DFT results

formula	space group	theory	result	experiment
Y-Ir-Ga compound Y3IrGa3	C2/m	r2SCAN	plasma frequency ωp 2.33 eV; √⟨v_F²⟩ 3.49 ×10⁵ m/s; λ × ρ0 32.8 ×10⁻¹⁶ Ω m²; smallest intraband plasma frequency 1.67 eV; maximum Drude plasma frequency 3.04 eV; resistivity scaling figure of merit ρλ for the best axis 19.9 ×10⁻¹⁶ Ω m²	-
K2CuCr2O8·2H2O	P-1	r2SCAN	E_above_hull 0.0 meV/atom; atomisation energy per atom 4.24 eV/atom; mass density 2.96 g/cm^3	-
cubic Ni3B7O13Cl	-	r²SCAN+U	magnitude of CQ(Cl) 0.040 MHz; highest Cl NQR frequency 0.020 MHz	-
Nb2Sb2S7	Imm2	r²SCAN+rVV10	linear pressure coefficient of Eg -49.9 meV/GPa; calculated bandgap volume deformation potential αV 0.69 eV; calculated logarithmic volume derivative of the minimum direct bandgap 0.10 eV; bulk modulus (K) 13.9 GPa	-
Ni-Pd-Ga compound NiPd6Ga	Cmmm	r2SCAN	elastic modulus c11 207 GPa; elastic modulus c12 154 GPa; elastic modulus c13 145 GPa; elastic modulus c22 208 GPa; elastic modulus c23 153 GPa; elastic modulus c33 199 GPa	-
Ti-W-Mn compound Ti3WMn2	P4/mmm	r2SCAN	ΔHf 0.0 eV/atom	-
Ni-Pd-Al compound Ni4PdAl5	P4/mmm	r2SCAN	ΔHf -0.7 eV/atom	-
Ca2CoO4	P21/c	r²SCAN+U	net magnetization 0.0 Bohr magnetons per atom	-
BaZr2As2O	P4/mmm	r2SCAN	highest O NQR frequency 0.346 MHz	-
palladium platinum silicide Pd3PtSi4	Pm	r2SCAN	ħω_p (intraband, unscreened) 5.17 eV; lowest bare plasma energy over all polarisations 4.62 eV; position of the lowest plasmon resonance 20.13 eV; opaque-surface solar absorptance α_sol 47 %; luminous transmittance of a 10 nm thick film 27 %; width of the hyperbolic region 0.00 eV	-
thallium silver calcium bromide TlAgCa2Br6	R3	r²SCAN+rVV10	energy separation between the two highest valence bands 0.08 eV	-
NbMn4Al	F-43m	r2SCAN	interband ε2 at 3 eV 18; interband ε2 at 5 eV 9.7	-
CsSbF6	R-3m	r²SCAN shifted to the HSE06 gap	refractive index at 589 nm (E ⊥ c) 1.43; c-axis refractive index at 589 nm 1.44	CsSbF6 (R-3): refractive index 1.4 (powder, at 589 nm, in the basal plane, grain immersion in white light), refractive index 1.406 (powder, at 589 nm, along c, grain immersion in white light)
rubidium sodium tungsten selenide RbNaWSe4	P2_1/m	r²SCAN+rVV10	E_above_hull 27 meV/atom; atomisation energy per atom 3.90 eV/atom; mass density 4.72 g/cm^3; formation energy E_f calculated with spin–orbit coupling (SOC) -0.872 eV/atom	-
copper nickel palladium oxide CuNiPdO4	Imma	r²SCAN+U	per-atom electron population of the occupied Cu(3d) states 9.2; occupied Cu 3d band center relative to the valence band maximum -3.91 eV; per-atom electron population of the occupied Ni(3d) states 8.2; occupied Ni 3d band center relative to the valence band maximum -3.14 eV; per-atom electron population of the occupied Pd(4d) states 7.9; occupied Pd 4d band center relative to the valence band maximum -4.58 eV	-
HfTaNb	I4mm	r2SCAN	average volume per atom 19 A^3/atom	-
RbAcPdO3	C2/m	r2SCAN	elastic modulus c46 0.4 GPa	-
Ca2Pd6GeB	R-3m	r2SCAN	bulk elastic modulus 116 GPa	-
gadolinium osmium rhodium silicide GdOsRhSi2	I-4m2	r2SCAN	electronic density of states N(EF) with SO coupling 0.32 per eV per atom	-
Hf-Co-Ag compound HfCo4Ag	F-43m	r2SCAN	interband ε2 at 0.5 eV 67; interband ε2 at 0.75 eV 75; interband ε2 at 1 eV 63; interband ε2 at 1.25 eV 27; interband ε2 at 1.5 eV 35; interband ε2 at 2 eV 20	-
scandium gold silicide ScAu2Si	Cmcm	r2SCAN	minimum Au–Si interatomic distance 2.53 Å; minimum Sc–Si interatomic distance 2.85 Å	-
yttrium rhodium telluride Y6RhTe2	Pnma	r²SCAN+rVV10	ΔHf -0.9 eV/atom	-
Ni3FeSn2(PO4)6	R3	r²SCAN+U	per-atom electron population of the occupied Sn(5p) states 0.9; barycentre of the filled part of the Sn 5p band referenced to the Fermi energy -6.23 eV; per-atom electron population of the occupied P(3p) states 1.0; barycentre of the filled part of the P 3p band referenced to the Fermi energy -5.44 eV; per-atom electron population of the occupied O(2p) states 5.1; barycentre of the filled part of the O 2p band referenced to the Fermi energy -3.34 eV	-
Zr3Cr2Mn7	R-3m	r2SCAN	bulk elastic modulus 82 GPa	-